Computed values

With BEEF-vdW, we obtain for LaRhNiSnSb in P4/nmm (-2% biaxial strain in the (100) plane) a density of states within about 0.2 eV of the Fermi level of 0.710 states/eV per atom, an energy relative to the unstrained cell of 9.873 meV/atom and a mean in-plane stress, positive in tension of -3.789 GPa.

Calculations on Ca8Co in Fm-3m with TPSS (remark: doubtful) yield a density of states within about 0.2 eV of the Fermi level of 0.805 states/eV per atom.

Calculations on Hf6ZrTiO2 in P4/mmm with PBEsol yield a density of states within about 0.2 eV of the Fermi level of 0.739 states/eV per atom, a shear modulus (Hill average) of 83.61 GPa, a Young's modulus (Hill average) of 211.0 GPa, an elastic constant C11 of 241.5 GPa, an elastic constant C12 of 97.46 GPa and an elastic constant C13 of 101.9 GPa.

Calculations on HfSn2 in P6422 with PBEsol yield a density of states within about 0.2 eV of the Fermi level of 0.397 states/eV per atom.

With TASK, we obtain for Cd3SiO in Imma a density of states within about 0.2 eV of the Fermi level of 0.114 states/eV per atom.

With BEEF-vdW, we obtain for Ta2Ir5Mn in Amm2 a density of states within about 0.2 eV of the Fermi level of 0.564 states/eV per atom, a spin polarisation near the Fermi level of -9.30 % and a largest spin moment on one atom of 2.702 μB.

Calculations on Mo3Pt4Co in Cmm2 with rVV10 yield a density of states within about 0.2 eV of the Fermi level of 0.976 states/eV per atom.

With r²SCAN, we obtain for Ni3In in P63/mmc (-2.4% [0001] uniaxial strain, lateral dimensions fixed) a density of states within about 0.2 eV of the Fermi level of 0.792 states/eV per atom, a spin polarisation near the Fermi level of -59.79 %, a largest spin moment on one atom of 0.305 μB, an energy relative to the unstrained cell of 7.458 meV/atom and a uniaxial stress, positive in tension of -8.214 GPa.

Calculations on Hf5Fe4Al in P4/mmm with LDA yield a density of states within about 0.2 eV of the Fermi level of 0.618 states/eV per atom, a shear modulus (Hill average) of 60.26 GPa, a Young's modulus (Hill average) of 162.1 GPa, an elastic constant C11 of 291.2 GPa, an elastic constant C12 of 91.58 GPa and an elastic constant C13 of 151.8 GPa.

With MS2, we obtain for SnGe in P63mc a density of states within about 0.2 eV of the Fermi level of 0.024 states/eV per atom.

With PBEsol, we obtain for Hf5Sb4 in I4/m a density of states within about 0.2 eV of the Fermi level of 0.929 states/eV per atom.

With PBEsol, we obtain for Pb2Cd3SeTe4 in I4mm (4.5 GPa) a density of states within about 0.2 eV of the Fermi level of 0.201 states/eV per atom.

With rVV10, we obtain for MoTaS4 in P-6m2 (-1.5% uniaxial strain along [0001]) a density of states within about 0.2 eV of the Fermi level of 0.411 states/eV per atom.

With HSE06, we obtain for YGe2 in P6/mmm a density of states within about 0.2 eV of the Fermi level of 0.382 states/eV per atom and a mean Fermi velocity of 8.659 10⁵ m/s.

With r2SCAN+rVV10, we obtain for NbMoGa6 in P4/mmm (on the lattice of NbMoAl6) a density of states within about 0.2 eV of the Fermi level of 0.167 states/eV per atom, a spin polarisation near the Fermi level of 49.55 % and a largest spin moment on one atom of 0.793 μB.

With revTPSS, we obtain for TaCr5 in Cmmm a density of states within about 0.2 eV of the Fermi level of 0.610 states/eV per atom.

With r2SCAN+D3(BJ), we obtain for VSnNbS6 in R3 a density of states within about 0.2 eV of the Fermi level of 0.492 states/eV per atom, a spin polarisation near the Fermi level of 49.49 % and a largest spin moment on one atom of 1.361 μB.

Calculations on TaWMo4CuIr in Pmm2 (+2% biaxial strain in the (010) plane) with HSE06 (remark: doubtful: the average over energy may be far from the value at the Fermi level itself, and can even change the other way) yield a density of states within about 0.2 eV of the Fermi level of 0.662 states/eV per atom.

Calculations on InAl2 in P-3m1 ((0001) biaxial strain, ε = -1%) with rSCAN yield a density of states within about 0.2 eV of the Fermi level of 0.402 states/eV per atom and a mean Fermi velocity of 13.39 10⁵ m/s.

With PBEsol, we obtain for Cu3Au-type PdCu3 (-3% [111] uniaxial strain, lateral dimensions fixed) a density of states within about 0.2 eV of the Fermi level of 0.347 states/eV per atom, a mean Fermi velocity of 7.175 10⁵ m/s, an energy relative to the unstrained cell of 11.23 meV/atom and a uniaxial stress, positive in tension of -9.946 GPa.

Calculations on Sr2Au3Ag4 in Fmmm (+1.5% [001] uniaxial strain, lateral dimensions fixed) with HSE06 yield a density of states within about 0.2 eV of the Fermi level of 0.303 states/eV per atom, an energy relative to the unstrained cell of 1.489 meV/atom and a uniaxial stress, positive in tension of 1.329 GPa.

Calculations on TiMo5 in Cmmm with HSE06 yield a density of states within about 0.2 eV of the Fermi level of 0.363 states/eV per atom.

Calculations on Rb2InAuH6 in I4/mmm with HSE06 yield a density of states within about 0.2 eV of the Fermi level of 0.074 states/eV per atom.

Calculations on PdPtLiZn in I4/mmm with r2SCAN+SOC yield a density of states within about 0.2 eV of the Fermi level of 0.192 states/eV per atom.

Calculations on ZrFeBC in P4/nmm with LDA+SOC (remark: not the ground state) yield a density of states within about 0.2 eV of the Fermi level of 0.432 states/eV per atom, a largest spin moment on one atom of 1.292 μB and a largest orbital moment on one atom, in size of 0.048 μB.

With HSE06, we obtain for MoPt2 in Immm (at 8 GPa) a density of states within about 0.2 eV of the Fermi level of 0.469 states/eV per atom and a mean Fermi velocity of 6.698 10⁵ m/s.

With MS2, we obtain for Ge2MoTe4 in C2/m a density of states within about 0.2 eV of the Fermi level of 0.329 states/eV per atom.

Calculations on FeZn2Al3Ga3 in P-62m with LDA yield a density of states within about 0.2 eV of the Fermi level of 0.460 states/eV per atom.

With r²SCAN, we obtain for Ag5Si in Amm2 (+3% [100] uniaxial strain, lateral dimensions fixed) a density of states within about 0.2 eV of the Fermi level of 0.291 states/eV per atom, an energy relative to the unstrained cell of 5.894 meV/atom and a uniaxial stress, positive in tension of 3.694 GPa.

Calculations on NiPt in Amm2 (+1% uniaxial strain along [001]) with MS2 yield a density of states within about 0.2 eV of the Fermi level of 0.596 states/eV per atom, a spin polarisation near the Fermi level of -39.81 % and a largest spin moment on one atom of 1.116 μB. As measured, unstrained Ni0.5Pt0.5 (alloy, Fm-3m) has an ordered moment of 0.28 μB (for Ni, magnetic diffuse neutron scattering).

Calculations on PdIn3Bi3 in I4mm with vdW-DF2 (remark: doubtful) yield a density of states within about 0.2 eV of the Fermi level of 0.471 states/eV per atom.

Calculations on CaYIr2Ga in Imm2 with PBEsol yield a density of states within about 0.2 eV of the Fermi level of 0.539 states/eV per atom, a shear modulus (Hill average) of 45.68 GPa, a Young's modulus (Hill average) of 121.4 GPa, a Poisson's ratio (Hill average) of 0.329, a longitudinal speed of sound in a polycrystal of 4.276 km/s and a transverse speed of sound in a polycrystal of 2.157 km/s.